We ran DFT (r2SCAN) on YInSe2S [#9] and found that its conduction-band effective mass is 0.35 m₀.
When Mo4Sn3PbO16 [#146] is calculated with hybrid DFT (HSE06), the volume is 17.9 Å^3/atom.
When Zr2TiZn [#131] is calculated with DFT-PBEsol, the volume is 18.5 Å^3/atom.
When MgMoO4 [#88] is calculated with DFT-PBEsol, the bulk modulus B is 102 GPa.
We ran DFT (r2SCAN) on HfGe [#194] (NiAs-type before relaxation) (remark: doubtful: two programs disagree under PBEsol) and found that its resistivity ρ at 300 K is 25.8 μΩ-cm. Experimentally, HfGe (Pnma) has a resistivity of 160 μΩ cm (polycrystal, 293 K, four-probe).
When Cs3RbPb4I12 [#6] is calculated with DFT-PBEsol, the bulk modulus B is 13 GPa.
When Ba4CaSe5 [#166] is calculated with MACE-MPA-0 (machine-learned potential), the bulk modulus B is 41 GPa.
When Ti3MoGe2 [P4/mmm] is calculated with mBEEF, the volume is 15.6 Å^3/atom.
When ScAgIn [#38] is calculated with hybrid DFT (HSE06), the bulk modulus B is 78 GPa.
We ran DFT-PBEsol on Rh5Au4 [I4/mmm] and found that its enthalpy of formation is 0.19 eV per atom.
We ran DFT-PBEsol on Ag4Au2In [#8] and found that its enthalpy of formation is -0.09 eV per atom.
We ran DFT (r2SCAN) on K4AuBr2Cl [P2/m] and found that its εs is 5.2.
We ran LDA+SOC on Ru5Al [P-62m] and found that its DOS within ~0.2 eV of EF is 1.266 states/eV per atom.
When TaW2Ti [#6] is calculated with EAM (force field) (remark: without LO-TO splitting), the highest phonon wavenumber at q = 0 (without LO–TO splitting) is 275 1/cm.
We ran DFT-PBEsol on Ca2NbN3 [#15] and found that its S-wave velocity of the polycrystalline material is 3.631 km/s and its Debye temperature (elastic) is 490.0 K.
We ran DFT (r2SCAN) on SrAl2S4 [#97] (biaxially strained by -0.8% in the (110) plane) and found that its computed energy band gap is 4.33 eV.
When CaScS2 [P63/mmc] (on the lattice of CaYS2) is calculated with hybrid DFT (HSE06), the DOS within ~0.2 eV of EF is 0.422 states/eV per atom.
We ran BEEF-vdW on Pb5SSeTe3 [#160] and found that its enthalpy of formation is -0.34 eV per atom.
When Pb2SeTe [#166] (biaxially strained by +3% in the (0001) plane) is calculated with hybrid DFT (HSE06), the computed energy band gap is 0.71 eV. Experiment gives unstrained PbSe0.5Te0.5 (alloy, Fm-3m) a band gap of 0.3 eV (300 K, optical gap).
We ran hybrid DFT (HSE06) on Mg4AuTl [I422] and found that its computed energy band gap is 0.00 eV.
When K2CaCdBiSb [I212121] is calculated with DFT-PBEsol, the volume is 34.4 Å^3/atom.
When SrMgAl2 [#160] is calculated with DFT (r2SCAN), the enthalpy of formation is -0.09 eV per atom.
We ran DFT (r2SCAN) on In2Ga2NSb3 [Pmm2] and found that its volume is 26.2 Å^3/atom.
When SrCaMgAsP [#36] is calculated with DFT-PBEsol, the bulk modulus B is 47 GPa.
We ran DFT-PBEsol on Mo3WN4 [#187] (under uniaxial strain of +1.6% in the [11-20] direction, other dimensions fixed) and found that its min. optical phonon freq. at Γ (imag. as negative) is 115.9 1/cm.
When Zr2SSeTe2 [#156] (uniaxial strain ε = +1% along [11-20]) is calculated with rVV10, the volume is 28.2 Å^3/atom.
When Mn6InGaC2 [#225] is calculated with HISS, the magnetic moment per atom is 2.40 μB per atom.
When Cs3TaS2Se2 [#42] (biaxially strained by +2% in the (001) plane) is calculated with hybrid DFT (HSE06), the longest S–neighbour distance in the first coordination sphere is 2.253 angstrom and the lattice strain perpendicular to the (001) planes is -0.889 %.
We ran DFT (r2SCAN) on Cu2CaSnSe3S [Cm] and found that its computed energy band gap is 0.72 eV.
We ran DFT (r2SCAN) on Cs3Rb5S4 [#6] and found that its volume is 37.7 Å^3/atom.
We ran vdW-DF-cx on Ag3Tl2BiO6 [#12] (biaxially strained by +1.6% in the (100) plane) and found that its total energy per atom referenced to zero strain is 1.651 meV atom⁻¹ and its mean in-plane stress σ∥ (positive = tensile) is 1.055 GPa.
When BaIrTe [#187] is calculated with DFT-PBEsol, the volume is 27.8 Å^3/atom.